compound	space group	observed	functional	theoretical band gap [eV]
TaBO4	I41/a	-	HSE	4.74
orthorhombic Na5La6O6Br13	Cmm2	-	HSE	1.25
rhombohedral CsSbBr6	R-3	-	HSE	2.01
monoclinic MnFeB2	P21/m	-	r²SCAN	0.00
trigonal Cs2CuInCl6	P-3m1	-	HSE	2.97
orthorhombic Sr2Si5	Amm2	-	r²SCAN	0.00
MnTcCl6	P312	-	r²SCAN+U	1.78
hexagonal Na2Al2As2O	P-6m2	-	r²SCAN	2.38
rhombohedral Lu2TaN3I2	R3m	-	HSE	0.00
orthorhombic CrSbF8	C2221	-	r²SCAN+U	3.43
rhombohedral LiCuS	R3	LiCuS (phase not stated): optical gap = 2.0 eV (indirect transition assumed, sputtered film, optical transmission and reflection)	HSE	2.84
monoclinic Li3LuO3	C2/c	-	HSEsol	6.42
tetragonal RaCd2P2	I4/mmm	-	DD-RSH-CAM with spin-orbit coupling	0.91
tetragonal LiCaAl3N4	I41/a	-	HSE	4.26
trigonal AlVO4	P3121	-	r²SCAN	3.99
Cs2RbAg3Sb2	R-3m	-	HSE06 with spin-orbit coupling	1.78
orthorhombic ZnMn2Se3	Imm2	-	HSE	2.94
triclinic LiZnVF7	P-1	-	r²SCAN+U	1.45
orthorhombic KCN	Pmmn	-	HSE	6.89
cubic CdS	F-43m	band gap = 2.42 eV (sphalerite, 298 K)	r²SCANh	2.13
trigonal NaMnFeF6	P321	-	r²SCAN+U	2.05
orthorhombic K2C2	Pnma	-	HSE	5.14
orthorhombic CsCu2Cl3	Cmcm	CsCu2Cl3 (Cmcm): optical gap = 4.33 eV (film, 90 K, optical absorption)	HSE	3.44
KTiMnH7	C2/m	-	GGA-PBE	0.11
trigonal KBe2ReN4	P3	-	HSE	3.24
K2Sr2W3O12	C222	-	HSE	5.93
trigonal Ba2I2O3	P-3m1	-	HSE	3.11
monoclinic RhVO4	P2/c	-	HSE	0.71
tetragonal K2NiF5	P4/mmm	-	HSE	3.56
Cs3AuO3	C2/m	-	HSE	3.13
monoclinic Li4Sr3Si2N6	C2/m	-	HSE	3.21
monoclinic LiMnF4	P21/c	-	HSE	4.20